Calculated properties

monoclinic Ni3Sn2Bi2 intermetallic in C2/m, +1.5% biaxial strain in the (001) plane by DFT-PBEsol => maximum first-shell bond length around tin 2.765 Å, out-of-plane strain normal to (001) -1.468 %
tetragonal SnSiO4 in P-421m, on the lattice of SnGeO4 by DFT-PBEsol => bulk modulus 138 GPa
HfMoO5 in Amm2 by DFT-PBE => E_form -2.45 eV per atom
GaB5N3P3 in P3m1 by rev-vdW-DF2 => crystal density 2.649 g/cm3, average nearest-neighbor distance ⟨dNN⟩ 1.751 Å, a 3.032 Å, lattice constant c 20.36 Å, mean Ga-site bond distance (CN = 3) 1.751 Å
elpasolite Cs2NaBiF6 by DFT (LDA) => bulk modulus 48 GPa
tetragonal FeCoPt intermetallic in I4mm, on the lattice of FeCoNi by DFT (LDA) => electronic density of states near the Fermi level (within about 0.2 eV) 1.663 states/eV per atom, average Fermi velocity 2.711 10⁵ m/s, spin polarisation in the vicinity of the Fermi level 24.23 %, largest single-site spin moment (m_max) 1.791 Bohr magnetons
tetragonal barium titanate in P4mm, +2.4% uniaxial strain along [001] by SevenNet-0+D3(BJ) (machine-learned potential) => energy relative to the unstrained structure 1.407 meV atom⁻¹, axial stress under uniaxial loading (tensile positive) 1.353 GPa
orthorhombic hafnium zirconium tantalum oxide (Hf2ZrTaO8) in Pmm2, +0.5% biaxial strain in the (001) plane by revTPSS (remark: doubtful) => electronic density of states near the Fermi level (within about 0.4 eV) 0.283 states/eV per atom
NdFeNi4 in P-6m2 by DFT-PBEsol => total magnetic moment per atom 1.10 μB/atom; vs lab value: NdFeNi4 (alloy, P6/mmm): saturation moment per atom = 1.217 μB (4.2 K, magnetization)
monoclinic SnHfSiO6 in P2, +1.5% uniaxial strain along [010] by DFT (LDA) => energy relative to the unstrained structure 0.497 meV atom⁻¹, axial stress under uniaxial loading (tensile positive) 0.579 GPa
trigonal molybdenum niobium nitride (MoNbN2) in P321 by DFT-PBEsol => volume per atom 10.9 A^3/atom
α-Ti in P63/mmc by DFT-PBE => volume per atom 17.3 A^3/atom; vs lab value: volume = 17.66 Å³/atom (diffraction)
cubic SnS (tin monosulfide) in Fm-3m, on the lattice of SnSe by DFT (r2SCAN) => polycrystalline longitudinal sound velocity 3.899 km/s, shear sound speed (polycrystalline) 2.358 km/s, θD from elastic constants 258.0 K; vs lab value: unstrained SnS (Pnma): longitudinal speed of sound = 3715 m/s (ultrasonic pulse echo), transverse speed of sound = 1701 m/s, or 1.701 km/s (ultrasonic pulse echo); unstrained SnS (orthorhombic, Pnma): Debye temperature = 270 K (80 K)
monoclinic AgInSn intermetallic in Cm by DFT-PBEsol (remark: doubtful) => electronic density of states near the Fermi level (within about 0.2 eV) 0.350 states/eV per atom
rhombohedral barium hafnium oxide (Ba4HfO6) in R-3c by SevenNet-l3i5 (machine-learned potential) => volume per atom 18.9 A^3/atom
3R-copper indium oxide, -2% uniaxial strain along [0001] by hybrid DFT (HSE06) => calculated minimum direct energy gap 2.520 eV